Simulation summary

| Crystal | Space group | Case | Theory | Remark | Volume [Å³/atom] | measured |
|---|---|---|---|---|---|---|
| monoclinic NbS4W | P2/m | - | r2SCAN+rVV10 | - | 18.9 | - |
| tetragonal Ge2LaMnTi | I-4m2 | - | DFT (r2SCAN) | doubtful | 20.2 | - |
| hexagonal Ni3W | P6_3/mmc | under biaxial strain of +2.4% in the (11-20) plane | PET-OMat-S (machine-learned potential) | - | 12.2 | - |
| tetragonal GeIr2LaSi | I4mm | - | PET-OMat-S (machine-learned potential) | - | 18.4 | - |
| orthorhombic Cs2PbTe2 | Ibam | - | DFT (PBEsol) | - | 49.0 | - |
| trigonal CaGe2S3 | P-3m1 | - | DFT (PBEsol) | - | 20.4 | - |
| tetragonal AuK5O2Pt | P4/mmm | - | AM05 | - | 27.8 | - |
| rhombohedral CGeSn8 | R3m | external pressure of 0.5 GPa | DFT (PBEsol) | - | 29.4 | - |
| tetragonal ordered PbSe0.8Te0.2 | I4/mmm | - | PET-OMat-S (machine-learned potential) | - | 31.2 | - |
| NaCdInCl6 | P312 | - | DFT (PBEsol) | - | 25.6 | - |
| hexagonal B6Hf2Nb | P6/mmm | - | PET-MAD-S 1.6 (machine-learned potential) | - | 9.7 | - |
| triclinic C14H14Cl2N2OZn | P-1 | external pressure of 1 GPa | rVV10 | doubtful: the cell isn't fully relaxed | 9.9 | C14H14Cl2N2OZn (P-1) at ambient pressure: volume 11.29 Å³/atom (293 K, diffraction) |
| Y6Ga3O2 | I4/mmm | - | SevenNet-l3i5 (machine-learned potential) | - | 23.0 | - |
| rhombohedral H6NiPb | R-3m | - | optB88-vdW | - | 9.3 | - |
| hexagonal BOs6Si2 | P-62m | - | DFT (PBEsol) | - | 12.6 | - |
| tetragonal Se2Zr3 | I4/mmm | external pressure of 1.5 GPa | r2SCAN+D3(BJ)-ATM | - | 21.1 | - |
| tetragonal AlRh2W | P4/mmm | under biaxial strain of +1% in the (100) plane | hybrid DFT (HSE06) | - | 13.9 | - |
| orthorhombic ordered Hf0.5Ti0.5WSi2 | Pmmm | - | r2SCAN+SOC | - | 15.0 | - |
| PdSe2 | Pa-3 | - | HSE06+D3(BJ) | - | 19.0 | PdSe2 (Pbca): volume 21.20 Å³/atom (diffraction) |
| trigonal Co2FePd | P3m1 | - | DFT (r2SCAN) | - | 12.3 | - |
| Mg2Cu3Si-type Co3GeMn2 | - | under biaxial strain of -1.5% in the (11-20) plane | DFT (r2SCAN) | - | 12.5 | - |
| tetragonal Se2W5 | I4/mmm | - | optPBE-vdW | - | 18.1 | - |
| tetragonal AgTi2 | I4/mmm | uniaxial strain ε = -0.75% along [100] | DFT (PBEsol) | - | 16.6 | - |
| trigonal Mg4O8PbSi | P3m1 | - | rMS-RPBEl | - | 12.0 | - |